Computed values

Calculations on Ti2S (P-3m1) with r2SCAN+SOC yield an average volume per atom of 16.2 Å^3/atom. Experimentally, Ti2S (Pnnm) has a volume of 14.72 Å³/atom (diffraction).
With r²SCAN, we obtain for SrCuGe (P6$_3$/mmc) ((11$\bar{2}$0) biaxial strain, ε = +1.6%) (remark: without LO-TO splitting) a maximum zone-center phonon frequency (no LO-TO splitting) of 221 cm-1.
With HSE, we obtain for Sr$_5$MgSe$_4$S$_2$ (C2/m) (remark: doubtful: it includes the strain energy of another functional's geometry) a mixing energy relative to Sr$_5$MgS$_6$ and Sr$_5$MgSe$_6$ in the C2/m structure of 6.929 meV atom⁻¹.
Calculations on Ca$_3$Zn$_5$O$_8$ (P3m1) with r²SCAN yield a mass per unit volume of 4.324 g/cm³, an average nearest-neighbor distance of 2.005 Å, an a of 3.427 Å, a c of 21.71 Å and an average nearest-neighbor distance at the 4-coordinate Ca site of 2.176 Å.
Calculations on AgCuSn (I4/mmm) with GGA-PBEsol yield an a of 4.123 Å, a c of 12.59 Å, a mass per unit volume of 9.002 g/cm³ and an average nearest-neighbor distance of 2.690 Å.
Calculations on delafossite YCuO$_2$ (R$\bar{3}$m) with mBJ yield an absorption edge at α = 10 μm⁻¹ of 2.936 eV, a R(589 nm) of 15.13 %, an optical constant n at 589 nm of 2.273, an extinction coefficient at 589 nm of 0.000, an optical constant n at 193 nm of 1.929 and an extinction coefficient at 193 nm of 0.301.
With PET-OMat-S (machine-learned potential), we obtain for V$_6$RuCo (Pm$\bar{3}$) an E$_{form}$ of -0.21 eV atom⁻¹.
With r2SCAN+D3(BJ), we obtain for YSc$_2$AlInN$_5$ (Cm) an electron effective mass m* of 0.44 m_0.
With r²SCAN, we obtain for KHI2 (I4/mcm) an average volume per atom of 35.0 Å^3/atom.
Calculations on B2 VRu ((110) biaxial strain, ε = +3%) with r²SCAN yield a mean density of states in a window of roughly ±0.2 eV centred on E$_F$ of 1.671 states/eV per atom, an average Fermi velocity of 2.939 10⁵ m/s, an energy relative to the unstrained structure of 27.12 meV atom⁻¹ and a ⟨σ$_∥$⟩ (tension positive) of 10.07 GPa.
Calculations on Hg2Ge2P3Sb (C2) with HSEsol yield an electron effective mass m* of 0.04 m_0.
With vdW-DF-cx, we obtain for Zr$_2$TiCo$_6$Sn$_3$ (Immm) a calculated E$_g$ of 0.00 eV.
With GGA-PBEsol, we obtain for In$_2$S$_3$ (Imm2) (uniaxial ε_[100] = +2%, ε$_⊥$ = 0) a calculated smallest direct gap of 0.772 eV. In experiments on unstrained In2S3 (β, I41/amd), the smallest direct gap is 2.03 eV (300 K, optical).
With HSE, we obtain for RbSnInBr$_5$Cl (P1) (remark: doubtful: the cell and its end members may not have kept one structure) a mixing energy relative to RbSnInCl$_6$ and RbSnInBr$_6$ in the P312 structure of -1.369 meV atom⁻¹.
Calculations on Y6AsPSe4 (C2/m) with N12 yield a calculated E$_g$ of 0.00 eV.
Calculations on La$_4$S$_4$TeSe (C2/m) with HSE yield an average volume per atom of 34.6 Å^3/atom.